compound; symmetry; case; theory; remark; result; observed
cubic perovskite barium zirconium oxide; -; +2.4% axial strain along [111] at fixed cross-section; PBE0@PBE; -; calculated band gap E_g 5.66 eV; unstrained BaZrO3 (cubic perovskite, Pm-3m): band gap = 5.3 eV
Mn1 O8 Sn1 Ta2; C2/m, monoclinic; FM spin arrangement; r2SCAN; -; largest atomic spin magnetic moment 4.513 μ_B; -
Sn4S7Se; R3m; +2% uniaxial strain along [0001]; PET-OMAD-S+D3(BJ) (machine-learned potential); -; volume per atom 22.4 A^3/atom; -
Ag1 Co1 Cu1 Sn1; F-43m, cubic; -; PBEsol; -; enthalpy of formation 0.20 eV atom⁻¹; -
In3AlO6; Cm; -; PBE; doubtful; hole eff. mass (directional harmonic avg.) 3.111 m_e; -
Al5 Ta3; Pmmm, orthorhombic; -; PET-MAD-S 1.6 (machine-learned potential); -; enthalpy of formation -0.28 eV atom⁻¹; -
ordered Hf0.5Zr0.5O2; P21, monoclinic; (010)-plane biaxial strain: +2.4%; PBEsol; doubtful; hole eff. mass (directional harmonic avg.) 2.721 m_e; -
Li1 Na1 Nb1 O6 Ta1; R3, rhombohedral; -; PBEsol; -; enthalpy of formation -2.68 eV atom⁻¹; -
Co4 Ge2 Ni1 O8 Pd1; C2/m, monoclinic; -; MACE-MPA-0 (machine-learned potential); -; bulk elastic modulus 154 GPa; -
Fe1 Nb1 O5 Sr1; C2/c, monoclinic; -; PBE+U; -; "a-axis length 7.100 angstrom; cell length b 9.411 angstrom; c-axis length 7.660 angstrom; ∠(a, c) of the conventional cell 114.7 degrees"; -
Ga1 N2 Y1; R-3m, rhombohedral; -; PET-MAD-S 1.6 (machine-learned potential); -; bulk elastic modulus 184 GPa; -
YCu4Al8; I4/mmm; -; PET-OMAD-S (machine-learned potential); -; volume per atom 14.9 A^3/atom; -
ordered ZnS0.75Te0.25; P3m1, trigonal; -; Stillinger-Weber (force field); -; volume per atom 22.2 A^3/atom; -
face-centered cubic gold; -; -; r2SCAN; -; volume per atom 17.6 A^3/atom; volume = 16.88 Å³/atom (293 K, diffraction)
h-BN; P63/mmc; -2.4% biaxial strain in the (0001) plane; LDA; -; volume per atom 8.3 A^3/atom; unstrained BN (P63/mmc): volume = 9.04 Å³/atom (diffraction)
ordered Sn0.5Si0.5O2; F-43m, cubic; -; rigid-ion Morse (force field); -; volume per atom 22.5 A^3/atom; -
antiperovskite Co3SnC; -; (001)-plane biaxial strain: -1.2%; PBE; -; magnetization M 0.34 μB/atom; -
HfMoSi2; Pmm2; -; PBE; -; "N(E) within ~0.2 eV of E_F 0.451 states/eV per atom; avg. Fermi velocity v_F 5.412 10⁵ m/s"; -
Ca2 O6 Ru1 Ti1; Pmm2, orthorhombic; -; revTPSS; doubtful: it includes the strain energy of another functional's geometry; enthalpy of formation -2.41 eV atom⁻¹; -
Hf1 Si8 Ta2 Ti1; Pm, monoclinic; -; LAK; doubtful: it includes the strain energy of another functional's geometry; enthalpy of formation -0.28 eV atom⁻¹; -
Ge2 Mn3 Si1 Zr3; P-62m, hexagonal; -; PBE; -; "a-axis length 6.704 angstrom; c-axis length 3.792 angstrom"; -
cubic Laves phase HfZn2; -; -; WC; -; N(E) within ~0.2 eV of E_F 1.164 states/eV per atom; -
ordered AlAs0.5P0.5; F-43m, cubic; -; LAK; doubtful: it includes the strain energy of another functional's geometry; enthalpy of formation -0.66 eV atom⁻¹; -
Al4 As4 In3 P3; R3m, rhombohedral; pressure: 1.5 GPa; r2SCAN; -; calculated band gap E_g 1.23 eV; -